| formula | space group | system | theory | remark | result | lab value |
|---|---|---|---|---|---|---|
| titanium(III) oxybromide | Pmmn, #59 | - | vdW-DF2 | - | lattice constant a 3.608 Å; b 3.831 Å; unit-cell parameter c 8.783 Å | a = 3.485 Å (short in-plane axis, on the paper's own axes) |
| cubic nickel monoxide | - | - | BLYP | - | stiffness matrix element C33 290 GPa; stiffness matrix element C44 66.0 GPa; stiffness matrix element C66 66.0 GPa | C44 105 GPa (NaCl-type, 296 K) |
| sulvanite-type copper niobium selenide | - | - | OFR2 | - | ΔEf -0.5 eV per atom | - |
| beta-germanium disulphide | P2_1/c, #14 | - | r2SCAN+rVV10 | - | cell volume per atom 26 Å³/atom | volume 25.78 Å³/atom (diffraction) |
| rutile-type manganous fluoride | - | - | r²SCAN | the highest polar mode's | transverse optical phonon frequency at the Γ point 363 cm^-1 | - |
| wurtzite cadmium(II) selenide | - | - | vdW-DF-cx | - | orientation-averaged shear modulus G 13.2 GPa; tensile modulus (isotropic) 36.4 GPa; effective isotropic Poisson ratio 0.380; stiffness matrix element C11 68.8 GPa; stiffness matrix element C12 44.2 GPa; stiffness matrix element C13 37.3 GPa | shear modulus 15.3 GPa, Young's modulus 41 GPa (polycrystal, 298 K), Poisson's ratio 0.37, C11 70.46 GPa (hexagonal, single crystal, 298 K), C12 45.2 GPa (hexagonal, single crystal, constant electric field), C13 39.26 GPa (wurtzite, single crystal, 298 K, adiabatic) |
| rutile SnO2 | P42/mnm | - | PET-MAD, Reuss's bound at 300 K, on a structure that the potential relaxed and DFT didn't | - | bulk modulus K 190 GPa | bulk modulus 212.3 GPa (rutile) |
| magnesium monoxide | Fm-3m, #225 | geometry optimized with r2SCAN | HSE06 with spin-orbit coupling | - | computed direct band gap 6.53 eV | band gap 7.8 eV (rock-salt, approximate) |
| CdI2-type germanium(II) iodide | - | - | r2SCANh | - | ΔEf -0.3 eV per atom | formation enthalpy -88.002 kJ/mol (298 K) |
| NaCl-type terbium(III) nitride | - | - | HSEsol | - | stiffness matrix element C33 372 GPa; stiffness matrix element C44 131 GPa; stiffness matrix element C66 131 GPa | - |
| CsBa2SnS4Cl | P2_1/c, #14 | cell and ions relaxed in r2SCAN+rVV10 | r2SCANh | - | computed bandgap 3.8 eV | CsBa2SnS4Cl (α, monoclinic): band gap 2.6 eV |
| full-Heusler Ni2HfSn | Fm-3m, #225 | - | r²SCAN | - | cell volume per atom 15 Å³/atom | volume 15.19 Å³/atom (diffraction) |
| YbIn3 | Pm-3m | - | revPBE | - | P-wave velocity 2.90 km/s; speed of sound (shear) 1.69 km/s; Debye temperature TD 187 K | - |
| InCl3 | C2/m | - | HSE06+D3 | - | cell volume per atom 26 Å³/atom | - |
| KYbSiS4 | P2_1, #4 | - | DFT-LDA | - | cell volume per atom 22 Å³/atom | volume 24.10 Å³/atom (298 K, diffraction) |
| marcasite-type ruthenium diarsenide | - | geometry optimized with r2SCAN | DD-r2SCANH with spin-orbit coupling | - | computed bandgap 0.8 eV | optical gap 0.8 eV (powder, 295 K, approximate, diffuse reflectance) |